DFT results

- RhRu₅ (Cmmm, No. 65): PET-OMat-S (machine-learned potential) formation energy from the elements 0.09 eV atom⁻¹
- rhombohedral lanthanum gallium oxide (R3̄c, No. 167), at 3 GPa: HSE calculated energy gap 5.68 eV; vs observed: LaGaO3 (Pnma) at ambient pressure: band gap = 4.4 eV
- Sc2PtAl4Si2 (I4/mmm): TPSS (remark: doubtful: it includes the strain energy of another functional's geometry) formation energy from the elements -0.64 eV atom⁻¹
- Sc₃RuCoGa₄ (P6̄, No. 174), biaxially strained by -1.6% in the (0001) plane: MS0 D(E) averaged from about 0.2 eV below to about 0.2 eV above E_F 0.525 states/eV per atom
- ordered Zr₀.₂₅Ti₀.₇₅O₂ (Pm, No. 6), -2.4% uniaxial strain parallel to [010]: r²SCAN first-shell Ti bond distance (max.) 2.093 Å, strain averaged over the two transverse directions 0.477 %
- lutetium scandium oxide (R3m, No. 160): r²SCAN density ρ 6.725 g cm⁻³, mean nearest-neighbour (NN) spacing 2.090 Å, lattice parameter along the a axis 3.507 Å, unit-cell edge length c 18.63 Å, mean Lu-site bond distance (CN = 6) 2.270 Å
- magnesium thioaluminate (R3̄m, No. 166): HSE06+D3 calculated E_g^dir 3.300 eV, Hill shear modulus 19.51 GPa, modulus of elasticity (Hill average) 49.59 GPa, elastic stiffness coefficient c11 114.8 GPa, elastic stiffness coefficient c12 40.95 GPa, elastic stiffness coefficient c13 9.94 GPa; vs observed: MgAl2S4 (Pnma): band gap = 4.33 eV (single crystal, 13 K, optical absorption)
- SrAgAs (I41md): r²SCAN Hill shear modulus 25.47 GPa, modulus of elasticity (Hill average) 66.36 GPa, energy per atom referenced to the P6̄m2 structure 19.33 meV/atom, Poisson's ratio (Voigt–Reuss–Hill average) 0.303, polycrystalline longitudinal elastic wave velocity v_l 3.917 km/s, v_t (polycrystal) 2.084 km/s
- platinum disulphide (Pnnm, No. 58), constrained to the NiS₂ lattice: HSE D(E) averaged from about 0.2 eV below to about 0.2 eV above E_F 0.426 states/eV per atom
- gray As (R-3m), +1% uniaxial strain along [1-100]: PET-OMAD-S+D3(BJ) (machine-learned potential) (remark: doubtful: it relaxed to a cell whose proportions differ from the given one's by over 8%) volume 19.8 A^3/atom; vs observed: unstrained As (R-3m): volume = 21.30 Å³/atom (4 K, diffraction)
- BaSrMg2In6 (C222), -4.5% biaxial strain in the (001) plane, other dimensions held: HSE calculated energy gap 0.00 eV
- Ti2WP2 (P4/mbm): GGA-PBEsol softest optical mode frequency at q = 0 (negative if unstable) 125.6 1/cm
- CsRbNiC₂ (P6̄m2, No. 187): DFT-LDA (remark: doubtful) hole effective mass (harmonic mean over directions) 0.396 m0
- Mn₂FeCoN₄ (I4̄, No. 82): SevenNet-0 (machine-learned potential) softest optical mode frequency at q = 0 (negative if unstable) 53.49 1/cm
- ordered Hg₀.₂Mg₀.₈Se₀.₄Te₀.₆ (R3m, No. 160): SOGGA hole effective mass (harmonic mean over directions) 0.229 m0
- BaMgAsO₄F (C2/c, No. 15): r²SCAN (remark: doubtful) hole effective mass (harmonic mean over directions) 2.415 m0
- TlAuCdS₂ (P2/c, No. 13): PET-MAD-S 1.6 (machine-learned potential) Hill shear modulus 8.13 GPa, modulus of elasticity (Hill average) 22.12 GPa, Poisson's ratio (Voigt–Reuss–Hill average) 0.359, polycrystalline longitudinal elastic wave velocity v_l 2.236 km/s, v_t (polycrystal) 1.047 km/s, θ_D from the mean sound velocity 118.7 K
- NaAlTiSe4 (I-4): optB88-vdW volume 28.5 A^3/atom
- ZrRh₄Ga₃ (R3̄m, No. 166), biaxially strained by -1% in the (0001) plane: WC D(E) averaged from about 0.2 eV below to about 0.2 eV above E_F 0.555 states/eV per atom
- AuAgCu₂In (R3m, No. 160): MACE-MPA-0 (machine-learned potential) Hill shear modulus 13.91 GPa, modulus of elasticity (Hill average) 39.50 GPa, elastic stiffness coefficient c11 93.66 GPa, elastic stiffness coefficient c12 77.61 GPa, elastic stiffness coefficient c13 68.80 GPa, elastic stiffness coefficient c33 126.6 GPa
- CCl2F2 (Fdd2): MS2 calculated E_g^dir 6.441 eV
- Li₇TaO₆ (R3, No. 146): r2SCAN-L (remark: doubtful) effective mass of electrons 2.66 m0
- Ni₇Si (Fm3̄m, No. 225), +1.2% uniaxial strain parallel to [111]: GGA-PBEsol lattice parameter along the a axis 6.938 Å, density ρ 8.731 g cm⁻³, mean nearest-neighbour (NN) spacing 2.441 Å, minimum first-shell distance around Ni 2.441 Å, first-shell Ni bond distance (max.) 2.465 Å, strain averaged over the two transverse directions -0.294 %
- TaNi₇ (Fm3̄m, No. 225), +3% uniaxial strain parallel to [110]: SevenNet-0 (machine-learned potential) strain-induced change in total energy 4.678 meV/atom, uniaxial normal stress (compression negative) 4.035 GPa